Computed values

LDA run on Ba7Sb4O in C2/m, neutral Sb vacancy (7-fold site), 36-atom cell (remark: doubtful) finished: net spin moment of the cell = 0.000 μB, largest spin moment on one atom = 0.000 μB
MS-B86bl run on Hf2TaMoSi2 in Pmc21, neutral Ta vacancy, 24-atom cell, from the pure elements (remark: doubtful: it includes the strain energy of another functional's geometry) finished: formation energy = 3.43 eV
HSE06 run on (11-20)-oriented YSc2Pd4Zn surface in #166, 6.8 Å thick film finished: work function = 3.60 eV
PBEsol run on Sc4TiSb5, (001) film, about 14 Å thick ({100} on the underlying cubic axes), with Y for the outermost Sc finished: density of states within about 0.2 eV of the Fermi level = 0.405 states/eV per atom
PBEsol run on Ba2Zn2AsSbF2 in #99, Ga_Zn center, 1-in-8 replacement (remark: doubtful) finished: substitution energy = 0.20 eV
HSE06 run on Ti2Mo3Si3 in #15, Mn_Ti center, 1-in-8 replacement finished: density of states within about 0.4 eV of the Fermi level = 0.435 states/eV per atom, spin polarisation near the Fermi level = 1.93 %, net spin moment of the cell = 2.765 μB, largest spin moment on one atom = 3.835 μB
r2SCAN+rVV10 run on Mg4PdZn2 in #166 finished: density of states within about 0.4 eV of the Fermi level = 0.307 states/eV per atom
PBEsol run on CsNbP2O8 in C2/m, Cl substituting for O (site 3 of 3), 1 in 24 finished: net spin moment of the cell = 1 μB, largest spin moment on one atom = 0.311 μB
LDA run on Mg7HgS2Te6 in Pm (remark: doubtful: it includes the strain energy of another functional's geometry) finished: formation energy = -0.87 eV per atom
PBEsol run on TaTiMn4Al2 in #123 finished: density = 8.122 g/cm³, mean distance to the nearest neighbour = 2.551 Å, mean distance from Ti to its 8 nearest neighbours = 2.547 Å, mean distance from Ta to its 8 nearest neighbours = 2.563 Å
PET-MAD-S 1.6 (machine-learned potential) run on ordered WGe0.2Si1.8 in #107 finished: elastic constant C44 = 179.2 GPa, Poisson's ratio (Hill average) = 0.164
r2SCAN run on Ru4IrNiAl4 in P4mm, neutral Ru vacancy (site 1 of 4), 40-atom cell finished: density of states within about 0.4 eV of the Fermi level = 0.771 states/eV per atom
r2SCAN+SOC run on TiRuIrSn in I-4m2 finished: density of states within about 0.4 eV of the Fermi level = 0.340 states/eV per atom
PBEsol run on C15 CaRh2, Cd_Ca center, 1-in-8 replacement (remark: doubtful) finished: substitution energy = 1.12 eV
MS2 run on Cr2Ru in #227 finished: density of states within about 0.4 eV of the Fermi level = 0.807 states/eV per atom
PBEsol run on ScAlGe in #12 finished: density of states within about 0.2 eV of the Fermi level = 0.402 states/eV per atom, shear modulus (Hill average) = 52.23 GPa, Young's modulus (Hill average) = 131.5 GPa, Poisson's ratio (Hill average) = 0.259, longitudinal speed of sound in a polycrystal = 5.960 km/s, transverse speed of sound in a polycrystal = 3.401 km/s
r2SCAN+D3(BJ)-ATM run on RbMg4Bi3 in P4/mmm finished: calculated widest gap near the Fermi level = 0.813 eV, calculated gap between filled and empty levels = 0.813 eV
r2SCAN+D3(BJ)-ATM run on Ba2ZrSnO6 in #123, v_Ba× center, simulation box of 30 atoms finished: calculated widest gap near the Fermi level = 3.849 eV, calculated gap between filled and empty levels = 0.000 eV; vs experiment: undoped BaZr0.5Sn0.5O3 (alloy, Pm-3m): band gap 4.2 eV (UV-vis diffuse reflectance at room temperature)
HSE06 run on Zn4SiGe3O12 in #2 finished: calculated band gap = 4.21 eV
PBEsol run on Ba4GaO in #31, v_O× center, 24-atom cell, μ_i = μ_i(pure element) finished: formation energy = 5.15 eV
rVV10 run on PdGeSe4 in #10, 2D form, 1L finished: cleavage energy = 0.42 J/m²
r2SCAN+rVV10 run on Hf2Zr2VS10 in #12 finished: largest spin moment on one atom = 1.082 μB
LDA run on Ag8Al3 in #12, v_Al× center (next to 12 Ag), simulation box of 33 atoms finished: density of states within about 0.4 eV of the Fermi level = 0.287 states/eV per atom
r2SCAN run on KGaPH in #156 finished: calculated widest gap near the Fermi level = 2.336 eV, calculated gap between filled and empty levels = 2.336 eV
vdW-DF2 run on In4Ga3N7 in #160, v_N× center (site 5 of 7), 42-atom cell, μ_i = μ_i(pure element) (remark: doubtful: it includes the strain energy of another functional's geometry) finished: formation energy = 0.64 eV
vdW-DF-C09 run on IrIn3 in P42/mnm, Ge substituting for In (8-fold site), 1 in 24 finished: density of states within about 0.4 eV of the Fermi level = 0.352 states/eV per atom
HISS+SOC run on (11-20)-oriented InAl3P2Sb2 surface in #156, 4.2 Å thick film finished: calculated band gap = 2.53 eV
r2SCAN+rVV10 run on MgZnRhO4 in #74, Fe_Rh center, 1-in-4 replacement finished: density of states within about 0.4 eV of the Fermi level = 0.255 states/eV per atom, spin polarisation near the Fermi level = -62.97 %, net spin moment of the cell = 7 μB, largest spin moment on one atom = 3.346 μB
HISS run on LaAu4 in I4/mmm, (001) surface, 4.8 Å film (remark: doubtful) finished: work function = 4.03 eV
r2SCAN run on Cu8In in I4/mmm, (100) surface, 7.8 Å film (remark: doubtful) finished: work function = 4.48 eV
rVV10 run on AlTe in C2/m (remark: doubtful: it relaxed to a cell whose proportions differ from the given one's by over 8%) finished: bulk modulus = 26 GPa
r2SCAN run on CuAg5Al9 in C2 finished: mean distance from Ag to its 12 nearest neighbours = 2.840 Å, mean distance from Cu to its 12 nearest neighbours = 2.806 Å